Calculated properties

## monoclinic Co-Ir compound CoIr (space group C2/m, monoclinic)
r²SCAN results
bulk modulus K: 265 GPa

## monoclinic strontium lanthanum manganese oxide (Sr4LaMn5O15) (space group C2/m, monoclinic)
r2SCAN+U results
elastic modulus c46: -5.5 GPa

## rhombohedral cobalt titanium selenide (CoTi3Se6) (space group R-3, rhombohedral)
r²SCAN results
bulk/shear modulus ratio: 1.35
P-wave velocity VP: 4.61 km s⁻¹
transverse sound velocity: 2.81 km s⁻¹
average speed of sound: 3.11 km s⁻¹
θ_Debye: 341 K
amorphous limit of the lattice thermal conductivity: 0.78 W/mK

## hexagonal sodium beryllium antimonide (NaBeSb) (space group P63/mmc, hexagonal)
r²SCAN results
volume per atom: 23.1 Å³ per atom
experiment: volume 23.10 Å³/atom (diffraction)

## Rb4PrAc3O8 (space group R-3m)
r²SCAN results
hole effective mass mh* in the (001) plane: 1.3 m_e
effective hole mass along the crystallographic c axis: 2.9 m_e

## MnFe2Ge3 (space group Cmmm)
r²SCAN results
fractional change in magnetic moment per fractional change in volume: 2.04
K: 108 GPa

## EuVO4 (space group I41/amd)
r²SCAN results
abs(CQ) for O: 1.25 MHz
highest NQR transition frequency for O: 0.346 MHz

## monoclinic barium lanthanum oxide (Ba3LaO4) (space group C2/m, monoclinic)
r²SCAN results
400–700 nm absorption cross section per volume of a sphere in water in the small-particle limit: 3.2 μm²/μm³
700–1350 nm absorption cross section per volume of a sphere in water in the small-particle limit: 40 μm²/μm³

## tetragonal Cu-Ga-Al compound Cu5GaAl2 (space group I4/mmm, tetragonal)
r²SCAN results
elastic modulus c11: 251 GPa
elastic modulus c12: 44.2 GPa
elastic modulus c13: 130 GPa
elastic modulus c33: 175 GPa
elastic modulus c44: 109 GPa
elastic modulus c66: 6.1 GPa

## triclinic Cu3Cr4P6O24 (space group P-1, triclinic)
r2SCAN+U results
bulk modulus K: 146 GPa

## monoclinic Ru2La2Ge2B (space group C2/m, monoclinic)
r²SCAN results
plasma energy: 2.61 eV
root mean square (RMS) electron velocity on the Fermi surface: 3.44 ×10⁵ m/s
ρλ: 27.1 ×10⁻¹⁶ Ω m²
minimum unscreened plasma frequency: 2.08 eV
ωp,max: 2.96 eV
ρλ along the most favorable axis: 21.6 ×10⁻¹⁶ Ω m²

## orthorhombic Sc-Ni-Ga compound ScNi6Ga6 (space group Immm, orthorhombic)
r²SCAN results
mean Bader basin volume V_Bader of Sc: 10.9 Å^3
mean Bader basin volume V_Bader of Ni: 12.5 Å^3
mean Bader basin volume V_Bader of Ga: 14.0 Å^3